{"formula": "KC2O3F3", "sg": "Cm, No. 8", "xc": "r²SCAN", "volume [Å³/atom]": 14}
{"formula": "LiAl2Se3Br", "sg": "Cm", "xc": "GGA-PBEsol", "volume [Å³/atom]": 25}
{"formula": "Ba2SrNbO5(OH)", "sg": "Cm, No. 8", "xc": "r²SCAN", "volume [Å³/atom]": 15}
{"formula": "rubidium tantalum oxide Rb3TaO4", "sg": "I-42m, No. 121", "xc": "r²SCAN+rVV10", "volume [Å³/atom]": 22}
{"formula": "rubidium tin bromide RbSnBr3", "sg": "R-3, No. 148", "xc": "r²SCAN+rVV10", "volume [Å³/atom]": 41}
{"formula": "rubidium scandium indium oxide Rb2ScInO4", "sg": "P2/m, No. 10", "xc": "HSE", "volume [Å³/atom]": 15}
{"formula": "Sr2Mg2Au", "sg": "Immm", "xc": "GGA-PBEsol", "volume [Å³/atom]": 30}
{"formula": "Ti-Be-Zn compound Ti2Be3Zn", "sg": "R-3m, No. 166", "xc": "GGA-PBEsol", "volume [Å³/atom]": 12}
{"formula": "lithium gold iodide LiAuI2", "sg": "I-42m, No. 121", "xc": "r²SCAN+rVV10", "volume [Å³/atom]": 33}
{"formula": "Rh3InSnSb", "sg": "P-6m2", "xc": "r²SCAN", "volume [Å³/atom]": 19}
{"formula": "actinium bismuth iodide AcBiI", "sg": "Cmcm, No. 63", "xc": "r²SCAN+rVV10", "volume [Å³/atom]": 39}
{"formula": "thallium aluminum selenide TlAlSe2", "sg": "I4/mcm, No. 140", "xc": "r²SCAN", "volume [Å³/atom]": 27}
{"formula": "CdI2-type MgI2", "xc": "r²SCAN+rVV10", "volume [Å³/atom]": 34, "expt.": "volume = 34.18 Å³/atom (150 K, diffraction)"}
{"formula": "Ba3GeN3H", "sg": "P-6m2", "xc": "HSE", "volume [Å³/atom]": 19}
{"formula": "cesium iridium indium hydride Cs2IrInH6", "sg": "Fm-3m, No. 225", "xc": "r²SCAN+rVV10", "volume [Å³/atom]": 16}
{"formula": "Li-Y compound Li9Y", "sg": "P4/mmm, No. 123", "xc": "r²SCAN", "volume [Å³/atom]": 22}
{"formula": "Mg2Hg3(AsO4)2", "sg": "P-1, No. 2", "xc": "r²SCAN+rVV10", "volume [Å³/atom]": 14}
{"formula": "sodium bismuth oxide NaBiO3", "sg": "Cmcm, No. 63", "xc": "r²SCAN", "volume [Å³/atom]": 13, "expt.": "NaBiO3 (R-3): volume = 14.31 Å³/atom (diffraction)"}
{"formula": "Cs3CdI4Cl", "sg": "I4/mcm, No. 140", "xc": "r²SCAN+rVV10", "volume [Å³/atom]": 44}
{"formula": "potassium beryllium scandium telluride KBeScTe3", "sg": "Cmcm, No. 63", "xc": "r²SCAN", "volume [Å³/atom]": 30}
{"formula": "Pd5SnAs", "sg": "P4/mmm", "xc": "r²SCAN", "volume [Å³/atom]": 16}
{"formula": "thallium niobium selenide Tl3NbSe4", "sg": "I-43m, No. 217", "xc": "r²SCAN+rVV10", "volume [Å³/atom]": 30}
{"formula": "Ac-Ir compound Ac3Ir", "sg": "R3m, No. 160", "xc": "r²SCAN", "volume [Å³/atom]": 41}
{"formula": "LiBO2", "sg": "I-42m, No. 121", "xc": "r²SCAN+rVV10", "volume [Å³/atom]": 13, "expt.": "LiBO2 (P21/c): volume = 9.26 Å³/atom (diffraction)"}